Simulation summary

1. CuAl4InO8 (space group R3m): HSE06 average volume per atom 10.0 A^3/atom
2. Ba2GaNbO6 (space group Fm-3m), under biaxial strain of -1.5% in the (111) plane: optB88-vdW average volume per atom 13.3 A^3/atom
3. BeCdGeS3O (space group P1), under biaxial strain of -1% in the (010) plane: PBEsol average volume per atom 18.1 A^3/atom
4. Ba2SbBr (space group R-3m): PET-OMAD-S (machine-learned potential) average volume per atom 40.8 A^3/atom
5. B2 iron monoaluminide: rSCAN average volume per atom 11.6 A^3/atom; vs experiment: volume = 12.32 Å³/atom (diffraction)
6. CsAcTeSe (space group R3m): r²SCAN+D3(BJ)-ATM average volume per atom 42.1 A^3/atom
7. BaAuZnGe2 (space group I4mm): PBEsol average volume per atom 21.8 A^3/atom
8. bcc elemental lithium: HSE12s average volume per atom 20.9 A^3/atom; vs experiment: volume = 21.63 Å³/atom (293 K, diffraction)
9. Ca2Ag3AuIn2 (space group P-4m2): r2SCAN average volume per atom 21.4 A^3/atom
10. dibismuth triselenide (space group P21/m): HSE06 average volume per atom 32.5 A^3/atom; vs experiment: Bi2Se3 (R-3m): volume = 28.38 Å³/atom (diffraction)
11. hcp metallic silver (space group P63/mmc): HSE06 average volume per atom 17.8 A^3/atom; vs experiment: volume = 17.81 Å³/atom (diffraction)
12. hexagonal titanium diboride: HSE06 average volume per atom 8.4 A^3/atom; vs experiment: volume = 8.55 Å³/atom (diffraction)
13. WB2 (space group Cmmm): r²SCAN+rVV10 average volume per atom 8.7 A^3/atom; vs experiment: WB2 (P6/mmm): volume = 8.03 Å³/atom (diffraction)
14. AgSnBi (space group F-43m): r2SCAN average volume per atom 27.4 A^3/atom
15. NiCu (space group R-3m): EAM (force field) average volume per atom 11.4 A^3/atom
16. SrLaAg2Ga2 (space group P-3m1): PBEsol average volume per atom 24.0 A^3/atom
17. MgAcGeBr (space group R-3m): HSE06+D3(BJ) average volume per atom 29.4 A^3/atom
18. magnesium carbodiimide (space group R-3m), under biaxial strain of +2% in the (11-20) plane: r2SCAN average volume per atom 11.1 A^3/atom
19. InGa2P3 (space group P3m1), -0.8% biaxial strain in the (0001) plane: GFN1-xTB (tight binding) average volume per atom 23.2 A^3/atom
20. LaAu3Cu2 (space group P6/mmm): SG4 average volume per atom 18.3 A^3/atom
21. hafnium(IV) sulfide (space group Pca21): HISS+SOC average volume per atom 19.6 A^3/atom
22. TiHfSSe3 (space group P3m1): rVV10 average volume per atom 23.5 A^3/atom
23. chalcopyrite magnesium silicon nitride: HISS average volume per atom 10.4 A^3/atom
24. Hf2S3Se (space group Pm), under biaxial strain of -1.5% in the (100) plane: r²SCAN+D3(BJ) average volume per atom 22.6 A^3/atom
25. Cu2TiTe3 (space group Imm2): SevenNet-0 (machine-learned potential) average volume per atom 27.8 A^3/atom; vs experiment: Cu2TiTe3 (C2/m): volume = 23.34 Å³/atom (diffraction)
26. IrRhCuSi (space group F-43m): r2SCAN average volume per atom 12.6 A^3/atom
27. LuAg2In (space group I4/mmm): SevenNet-l3i5 (machine-learned potential) average volume per atom 20.8 A^3/atom
28. plumbic oxide (space group Pnnm): LDA average volume per atom 13.7 A^3/atom; vs experiment: PbO2 (P42/mnm): volume = 13.88 Å³/atom (diffraction)
29. BeCdSn2As4 (space group I-42m): HSE06 average volume per atom 24.9 A^3/atom
30. BiTe2 (space group P-1): PBEsol average volume per atom 34.4 A^3/atom
31. VAlC2 (space group P3m1): optB88-vdW average volume per atom 11.1 A^3/atom
32. MgZrPd2 (space group Fm-3m): PBEsol average volume per atom 17.0 A^3/atom